First-principles data

Within r2SCAN+U, CdVF6 (space group R-3) (remark: the magnetic order is undecided) is found to have a maximum magnetic moment on an individual atom of 0.79 μ_B, a volume magnetization μ_0M of 0.11 T and a lowest energy among non-FM spin configurations, referenced to FM of 0.0 meV per magnetic atom.
TcMn6Ir6 (space group I4/mmm) was studied in r²SCAN, where its maximum magnetic moment on an individual atom equals 3.61 μ_B, its volume magnetization μ_0M equals 0.00 T, its magnitude of the spin polarization at the Fermi level equals 0.0 % and its lowest energy among non-FM spin configurations, referenced to FM equals -364.9 meV per magnetic atom.
Within r²SCAN, Fe2MnGa (space group P4/mmm) is found to have a maximum magnetic moment on an individual atom of 3.16 μ_B, a volume magnetization μ_0M of 1.88 T, a magnitude of the spin polarization at the Fermi level of 68 % and a lowest energy among non-FM spin configurations, referenced to FM of 29 meV per magnetic atom.
In experiments on UPS (P4/nmm), the ordered moment is 1.6 μB (ZrSiS type, for U) and the saturation moment per atom is 0.3467 μB (5 K, spontaneous moment from easy-axis magnetisation). Within PBE, UPS (space group P4/nmm) is found to have a maximum magnetic moment on an individual atom of 1.84 μ_B, a volume magnetization μ_0M of 0.44 T, a magnitude of the spin polarization at the Fermi level of 82 % and a lowest energy among non-FM spin configurations, referenced to FM of 4 meV per magnetic atom.